DFT results

Crystal & Space group & System & experimental value & Theory & Remark & Result \\
\hline
trigonal Ga$_2$AlN$_3$ & P3m1 & V$_\text{Ga}^{0}$ center (site 1 of 2), 24-atom supercell & - & PW91 & - & net spin moment of the cell 3 μB; largest spin moment on one atom 0.632 μB \\
ZrSnS2Se2 & Pm & sheet, 2 layers & - & r2SCAN meta-GGA & doubtful & work function 6.1 eV \\
cubic GaSb & - & Zn$_\text{Ga}$ center, on 1 of 16 sublattice sites & - & DFT (PBEsol) & doubtful: it includes the strain energy of another functional's geometry & substitution energy 0.5 eV \\
fcc Ni (111) & - & thickness t = 4.1 Å & Ni (Fm-3m): mean surface energy 2.385 J/m² (high temperature, printed temperature unit doubtful) & r2SCAN meta-GGA & - & surface energy 2.1 J/m2 \\
YNi2B2C & I4/mmm & - & a = 3.533 Å (diffraction) & DFT (PBEsol) & - & lattice constant a 3.502 Å; lattice constant c 10.32 Å \\
Fe4NiPd3B8 & Cm & - & - & DFT (PBE) & - & formation energy -0.2 eV/atom \\
cubic Y$_3$TlZnP$_4$ & P$\bar{4}$3m & Pb$_\text{Tl}$ center, on 1 of 4 sublattice sites & - & HSEsol & - & calculated widest gap near the Fermi level 0.967 eV; calculated gap between filled and empty levels 0.000 eV; largest spin moment on one atom 0.052 μB \\
cubic Sr$_2$ZrNbO$_6$ & Fm$\bar{3}$m & - & - & MACE-MPA-0 (machine-learned potential) & - & formation energy -3.1 eV/atom \\